Calculated properties

Compound  Symmetry  Case  Method  Remark  Result  experiment
tetragonal Fe4TiSi3  P4/mmm, no. 123  -2% biaxial strain in the (001) plane  DFT (PBEsol)  -  density of states N(E) averaged over approximately E_F ± 0.2 eV 0.248 states/eV per atom; strain-induced change in total energy 14.79 meV/atom; average in-plane stress (σ_xx + σ_yy)/2 (tensile > 0) -11.14 GPa  -
chloranil (C6Cl4O2)  -  +0.75% biaxial strain in the (001) plane  rVV10  -  V/N 16.4 Å³ per atom  unstrained C6Cl4O2 (P21/c): volume 16.71 Å³/atom (123 K, diffraction)
Tl4CdHgSi2S8  P-42m  -  GW (G0W0 from r2SCAN)  doubtful  extinction coefficient at 589 nm 0.000  -
Ba2CoOsO6  Fm-3m  -  DFT (PBEsol)  not the ground state  lowest zone-center optical phonon frequency (negative if imaginary) 121.4 cm-1  -
rhombohedral BaOsF6  R-3m, no. 166  at 10 GPa  DFT (r2SCAN)  -  V/N 13.1 Å³ per atom  -
orthorhombic Ge5Si4C  Imm2, no. 44  +1.5% biaxial strain in the (001) plane  DFT (r2SCAN)  -  lattice constant a 3.814 Å; lattice parameter b 3.859 Å; lattice parameter c 26.56 Å; crystal density 4.141 g/cc; mean NN distance 2.304 Å; smallest first-neighbour distance of germanium 2.211 Å  -
orthorhombic Cu12Sn3Sb  Fmm2, no. 42  -  DFT (r2SCAN)  -  calculated bandgap energy 0.00 eV  -
Sc6AsN5  P31m  +0.5% biaxial strain in the (0001) plane  hybrid DFT (HSE06)  -  ε_zz (z normal to the (0001) plane) -0.820 %  -
zircon-type gadolinium orthovanadate  -  -2.4% uniaxial strain along [001]  MACE-MPA-0+D3(BJ) (machine-learned potential)  -  strain-induced change in total energy 6.498 meV/atom; σ_uniaxial (tensile > 0) -6.178 GPa  -
MgCdBe2S4  P3m1  -  DFT (r2SCAN)  -  ΔE_f -1.09 eV atom⁻¹  -
monoclinic AgAlSTe  Cc, no. 9  P1 order with 67% unlike pairs  DFT (r2SCAN)  -  V/N 25.6 Å³ per atom  -
Zr4Pt2NiPd  Pm  +0.8% biaxial strain in the (001) plane  hybrid DFT (HSE06)  -  calculated bandgap energy 0.00 eV  -
hexagonal SrAgIn  P-62m, no. 189  -  DFT (LDA)  doubtful: it includes the strain energy of another functional's geometry  ΔE_f -0.39 eV atom⁻¹  -
monoclinic C12H8N4O2  C2/m, no. 12  -  MGGAC  -  calculated bandgap energy 1.52 eV  -
monoclinic SrGaP2O8  C2/m, no. 12  -  DFT (r2SCAN)  -  V/N 12.7 Å³ per atom  -
cubic plutonium monosilicide  Pm-3m, no. 221  -  DFT (PBEsol)  -  net spin moment 2.68 μB/atom  PuSi (Pnma): saturation moment per atom 0.165 μB (saturation magnetisation)